Computed values

compound & space group & experiment & method & result \\
\hline
β-Rh$_2$As & - & - & PBE & crystal density 10.61 g/cm^3; cohesive energy of the solid 5.18 eV per atom; density of states at the Fermi level 0.74 per eV per atom \\
tetragonal Sn$_4$PtCs$_4$ & P4$_2$/n & - & HSE06 & theoretical bandgap energy 0.88 eV \\
tetragonal Rb$_2$SrO$_4$Ne & I$\bar{4}$2d & - & r2SCAN & net magnetic moment μ 0.00 μ_B/atom \\
rocksalt YS(100) & Fm$\bar{3}$m & - & PBE & work function φ 2.42 eV \\
rhombohedral Fe$_2$MnNiO$_6$ & R3 & - & PBE & crystal density 5.44 g/cm^3; decomposition energy (negative if stable) 42 meV atom⁻¹; cohesive energy of the solid 4.99 eV per atom \\
MgPoF6 & R-3 & - & r2SCAN & heat of formation -2.88 eV per atom \\
tetragonal Ni$_2$Ce$_3$B$_2$N$_3$ & I4/mmm & volume = 13.01 Å³/atom (diffraction) & r2SCAN & volume 12.9 Å³ per atom \\
hexagonal Al$_2$Mo & P6$_2$22 & - & r2SCAN & net magnetic moment μ 0.00 μ_B/atom \\
monoclinic Hg$_2$As$_3$I & C2/c & - & HSE06 & theoretical direct band gap 1.46 eV \\
cubic TlCoCs$_2$H$_6$ & Fm$\bar{3}$m & - & HSE06 & theoretical bandgap energy 2.98 eV \\
cubic pyrochlore Nb$_2$Ca$_2$O$_7$ & - & Nb2Ca2O7 (P21): density = 4.39 g/cm³ & r2SCAN & crystal density 4.42 g/cm^3; cohesive energy of the solid 6.52 eV per atom \\
cubic K3Bi & Fm-3m & - & HSE06 & theoretical bandgap energy 0.78 eV \\
rhombohedral Ni$_9$LuCa$_2$ & R$\bar{3}$m & - & r2SCAN & volume 13.9 Å³ per atom \\
tetragonal CuKTe$_2$ & I$\bar{4}$m2 & - & r²SCAN+rVV10 & heat of formation -0.50 eV per atom \\
orthorhombic NiMgBr$_6$ & Pnn2 & - & r²SCAN+rVV10 & volume 25.8 Å³ per atom \\
SrMnSbAs & Pnma & - & r2SCAN & maximum local moment m$_{max}$ 4.01 μ_B; magnetisation μ$_{0M}$ 0.00 T; abs((N_↑ − N_↓)/(N_↑ + N_↓)) at E$_F$ 0.0 %; energy gain of the FM state over the most stable alternative spin configuration -382.8 meV per magnetic atom \\
triclinic KTcO$_5$As & P$\bar{1}$ & - & r2SCAN & heat of formation -1.66 eV per atom \\
tetragonal HgF & I4/mmm & volume = 18.25 Å³/atom (diffraction) & r²SCAN+rVV10 & volume 17.8 Å³ per atom \\
cubic CuRh$_2$Sc & Fm$\bar{3}$m & - & r2SCAN & crystal density 9.04 g/cm^3; decomposition energy (negative if stable) 81 meV atom⁻¹; cohesive energy of the solid 5.20 eV per atom; density of states at the Fermi level 0.99 per eV per atom \\
NiCN2 & P63/mmc & volume = 9.98 Å³/atom (293 K, diffraction) & r²SCAN+rVV10 & volume 9.7 Å³ per atom \\
rhombohedral Cs$_4$ZnAs$_2$ (cesium zinc arsenide) & R-3m & - & r²SCAN+rVV10 & heat of formation -0.60 eV per atom \\
MgSiF6 & Fm-3m & - & r2SCAN & crystal density 2.82 g/cm^3; decomposition energy (negative if stable) 9 meV atom⁻¹; cohesive energy of the solid 5.06 eV per atom \\
monoclinic RePb$_2$CsO$_6$ & P2$_1$/m & - & r2SCAN & volume 22.6 Å³ per atom \\
orthorhombic TaSe$_2$ & Imm2 & TaSe2 (P63/mmc): volume = 21.58 Å³/atom (diffraction) & PBE & volume 21.8 Å³ per atom \\